- rock-salt tin antimonide: DFT (r2SCAN) elastic stiffness constant C$_{44}$ 20.50 GPa, VRH Poisson's ratio 0.271, isotropic aggregate V$_{P}$ 3.789 km s⁻¹, aggregate shear-wave velocity V$_{S}$ 2.124 km s⁻¹, Debye temperature from elastic constants 229.3 K; vs lab value: SnSb (rhombohedral, incommensurately modulated superlattice, R-3m): Debye temperature = 208 K (calorimetric, specific heat)
- trigonal Ge$_{2}$Si$_{9}$C (P3m1): PET-MAD-S 1.6 (machine-learned potential) elastic stiffness constant C$_{44}$ 53.86 GPa